Simulation summary

Compound, Space group, Case, Theory, Remark, Result, observed
TaCoPt2Al4, P4/mmm, -, MS-PBEl, doubtful: it includes the strain energy of another functional's geometry, formation energy -0.61 eV/atom, -
CH₃F₂NOS, P-1, ε_biax = -2% in the (100) plane, HSE06+D3, -, calculated direct band gap 7.071 eV; strain energy Es 0.902 meV/atom; average of the two in-plane principal stresses (tension taken as positive) -0.258 GPa, -
Fe₇Ni₂, P-3m1, ε_biax = +2.4% in the (0001) plane, PBEsol, -, "DOS within ~0.2 eV of EF 1.104 states/eV per atom; spin polarization near the Fermi level -67.45 %; largest on-site spin moment 2.647 μ_B; magnetocrystalline anisotropy energy (MAE, easy axis positive) -0.030 meV/atom; Ku -0.425 MJ/m³; mL (most magnetic element) 0.049 μ_B", -
C₆H₈Te₄, P1, under 4 GPa pressure, rVV10, -, average volume per atom 12.9 Å³/atom, -
SnTaMoS6, P3m1, -, r²SCAN+rVV10, -, a 3.436 Å; c-axis lattice parameter 17.68 Å; theoretical density 5.399 g/cm^3; mean nearest-neighbour (NN) spacing 2.483 Å; minimum first-shell coordination distance d_min of S 2.452 Å; first-shell S bond distance (max.) 2.515 Å, -
SrSbVO5, P-1, -1% biaxial strain in the (100) plane, r2SCAN, -, average volume per atom 15.5 Å³/atom, -
Fe₃Pt₂Pd₅, P4/mmm, -, PBEsol, -, a 2.696 Å; c-axis lattice parameter 19.04 Å; theoretical density 13.07 g/cm^3; mean nearest-neighbour (NN) spacing 2.635 Å, -
Ir₃Co, I4/mmm, under uniaxial strain of -1% in the [001] direction, PBEsol+DMFT, -, largest paramagnetic-state d-shell local moment at long times 0.492 μ_B; max. instantaneous d moment 1.563 μ_B; mass enhancement m*/m 1.339, -
MnAgCuAl, F-43m, +2% biaxial strain in the (001) plane, mBEEF, -, DOS within ~0.2 eV of EF 0.345 states/eV per atom; ⟨vF⟩ 8.005 10⁵ m/s; spin polarization near the Fermi level -24.78 %; largest on-site spin moment 3.978 μ_B, -
B2 TiAu, Pm-3m, -, PBEsol, -, theoretical density 12.10 g/cm^3; mean nearest-neighbour (NN) spacing 2.795 Å; a 3.227 Å; average Ti-site bond length (8 nearest neighbors) 2.795 Å, a = 3.254 Å (diffraction)
UPSe, P4/nmm, +2.4% uniaxial strain along [001], LDA, -, net magnetic moment μ 0.67 μB/atom, "unstrained UPSe (I4/mmm): saturation moment per atom 0.3433 μB (5 K, spontaneous moment from easy-axis magnetisation)"
NpCuSbO, P4/nmm, -, MACE-MPA-0 (machine-learned potential), without LO-TO splitting, maximum zone-center phonon frequency (no LO-TO splitting) 382 cm^-1, -
MnFe₂Pt, I-4m2, -, LDA, not the ground state; doubtful, net magnetic moment μ 0.35 μB/atom, -
Ti₄Co₂AuIn₄, P2/m, -, PBEsol, -, formation energy -0.34 eV/atom, -
Hf₂TaS₅Te, P3m1, ε_biax = +1.6% in the (0001) plane, r2SCAN, -, calculated band gap 0.00 eV, -
TaFe6Ga, P4/mmm, "+3% uniaxial strain along [001], other dimensions held", r2SCAN, -, net magnetic moment μ 1.56 μB/atom, -
PtPdCd₄, P4/mmm, -, r2SCAN, -, DOS within ~0.2 eV of EF 0.273 states/eV per atom, -
In2Ga2NAs3, P3m1, -, SevenNet-0 (machine-learned potential), -, average volume per atom 23.4 Å³/atom, -
RbPbRhF6, F-43m, at 4 GPa, WC, -, me* 0.73 m_e, -
TiWMoCo, Imm2, -, HSE06, -, net magnetic moment μ 0.39 μB/atom, -
Pb₄CdS₃Se₂, R3m, ε_biax = +1.5% in the (11-20) plane, SevenNet-l3i5 (machine-learned potential), -, strain energy Es 1.757 meV/atom; average of the two in-plane principal stresses (tension taken as positive) 0.356 GPa, -
Ti₃Ge, Pm-3n, -, MACE-MPA-0 (machine-learned potential), -, K0 147 GPa, -
Hf₂Ni₂AlAs, I-42d, -, MACE-MPA-0 (machine-learned potential), -, average volume per atom 16.9 Å³/atom, -
GaBiS, C2/m, -0.5% biaxial strain in the (100) plane, optB88-vdW, doubtful: the gap is so narrow that the bands may be crossed or inverted, calculated band gap 0.13 eV, -
ScVNO, P4/mmm, -, HSE06, -, calculated band gap 1.33 eV, -
HfGeSi4N8, Pm, -, MACE-MPA-0 (machine-learned potential), without LO-TO splitting, maximum zone-center phonon frequency (no LO-TO splitting) 956 cm^-1, -
ordered TiSi₀.₇₅Ge₀.₂₅, P2/m, -, r2SCAN, -, calculated band gap 0.00 eV, -
CaAu₃Ni₂, P6/mmm, -, PBEsol+SOC, -, DOS within ~0.2 eV of EF 0.652 states/eV per atom; largest on-site spin moment 0.137 μ_B; maximum on-site orbital magnetic moment (absolute value) 0.004 μ_B, -
TiCoSi, Pnma, -2% uniaxial strain along [100], r2SCAN, -, DOS within ~0.4 eV of EF 0.727 states/eV per atom; strain energy Es 4.562 meV/atom; axial stress under uniaxial loading (tensile positive) -5.276 GPa, -
indium nitride (InN), P4₂/mnm, ε_biax = -1% in the (001) plane, PET-OMat-S (machine-learned potential), -, strain energy Es 1.804 meV/atom; average of the two in-plane principal stresses (tension taken as positive) -1.690 GPa, -
magnesium orthotitanate (Mg₂TiO₄), Imma, under 4 GPa pressure, HSE06, -, calculated direct band gap 5.212 eV, -
NaBa₂O₆Cl, Fm-3m, -, MACE-MPA-0 (machine-learned potential), -, formation energy -1.16 eV/atom, -